Calculated properties

LuYCu₂Sn₂ (space group P3m1) was studied in DFT (r2SCAN), where its density ρ equals 8.30 g/cm3, its energy above the lowest-energy combination of other phases equals 8 meV/atom, its atomization energy per atom equals 4.43 eV/atom and its N(E_F) equals 0.12 per eV per atom.
NiPdSb₂ (space group P3̄m1) was studied in DFT (r2SCAN), where its total magnetic moment per atom equals 0.00 Bohr magnetons per atom.
Lu(H2PO2)3 (space group C2/m) was studied in DFT (r2SCAN), where its density ρ equals 2.99 g/cm3, its energy above the lowest-energy combination of other phases equals 52 meV/atom and its atomization energy per atom equals 4.43 eV/atom.
Within DFT (r2SCAN), YThB₂N₂ (space group Amm2) is found to have a density ρ of 8.08 g/cm3, an energy above the lowest-energy combination of other phases of 31 meV/atom, an atomization energy per atom of 6.72 eV/atom and a N(E_F) of 0.17 per eV per atom.
Within DFT (r2SCAN), LiRhH (space group P4/mmm) is found to have a density ρ of 6.68 g/cm3, an energy above the lowest-energy combination of other phases of 140 meV/atom, an atomization energy per atom of 3.34 eV/atom and a N(E_F) of 0.44 per eV per atom.
Within DFT (r2SCAN), ThTc₂Si₂ (space group I4/mmm) is found to have a density ρ of 9.04 g/cm3, an atomization energy per atom of 6.25 eV/atom and a N(E_F) of 0.92 per eV per atom.
When PtO2 (P-3m1) is measured, the band gap is 1.3 eV (film, optical). β-platinum(IV) oxide (space group Pnnm) was studied in DD-r2SCANH with spin-orbit coupling, where its calculated bandgap equals 1.42 eV.
CeNF (space group R3̄m) was studied in r2SCAN+rVV10, where its density ρ equals 6.72 g/cm3 and its atomization energy per atom equals 6.21 eV/atom.
Within DFT (r2SCAN), CsZnInF₆ (space group Imma) is found to have a total magnetic moment per atom of 0.00 Bohr magnetons per atom.
Within r2SCAN, from the elastic constants, Nb₅B₃C (space group Cmcm) is found to have a polycrystalline longitudinal sound velocity of 7.63 km/s, a v_t (polycrystal) of 4.31 km/s and an elastic Debye temperature of 614 K.
aluminum orthovanadate (space group P3₁21) was studied in DFT-PBEsol, where its density ρ equals 2.36 g/cm3.
Within Boltzmann equation in r2SCAN, Rb₂CaSnO₄ (space group P2₁/m) (temperature: 300) is found to have an average phonon linewidth-to-frequency ratio at room temperature from the Boltzmann transport equation with r2SCAN of 9.0 %.